Compound	Space group	System	experiment	Method	Cell volume per atom [Å³/atom]
Ti	Fm$\bar{3}$m	under 12 GPa	Ti (P63/mmc) at ambient pressure: volume = 17.66 Å³/atom (diffraction)	GGA-PBE	15.8
Hf$_2$SiGeS$_2$	P$\bar{4}$m2	-	-	LDA	16.2
NaPCO	R3m	-	-	LDA	18.5
half-Heusler LiMgP	-	-	-	GGA-PBEsol	17.7
bcc Li	-	-0.75% isotropic strain within the (111) plane	unstrained Li (Im-3m): volume = 21.05 Å³/atom (20 K, diffraction)	r²SCAN	20.8
ZrTi3O8	C222	-	-	PET-OMAD-S (machine-learned potential)	12.0
fluorite-type LaH$_2$	Fm$\bar{3}$m	-1% isotropic strain within the (001) plane	unstrained LaH2 (Fm-3m): volume = 15.17 Å³/atom (diffraction)	PET-MAD-S 1.6 (machine-learned potential)	15.0
GeSi7	P3m1	-	-	GFN1-xTB (tight binding)	22.3
NbW$_2$	I4/mmm	-	-	GGA-PBEsol	16.2
SrIr$_2$	Fd$\bar{3}$m	-	-	r2SCAN+SOC	19.1
RbBiS$_2$	R$\bar{3}$m	-	-	PET-MAD-S 1.6 (machine-learned potential)	29.0
fergusonite LaNbO$_4$	-	under 12 GPa	LaNbO4 (C2/c) at ambient pressure: volume = 13.85 Å³/atom (diffraction)	PET-OMAD-S (machine-learned potential)	12.7